Calculated properties

[AM05] wurtzite AlN: ΔE_f = -1.36 eV atom⁻¹ [measured: formation enthalpy = -76.5 kcal/mol (298 K)]
[rev-vdW-DF2] Na2 O13 Ti6 [C2/m]: ΔE_f = -3.06 eV atom⁻¹ [measured: formation enthalpy = -6320 kJ/mol (powder, 298.15 K, hydrofluoric acid solution calorimetry)]
[HSEsol] AlB2-type LuB2 [P6/mmm]: ΔE_f = -0.75 eV atom⁻¹
[r²SCANh] KBiSe2 [R-3m]: ΔE_f = -0.92 eV atom⁻¹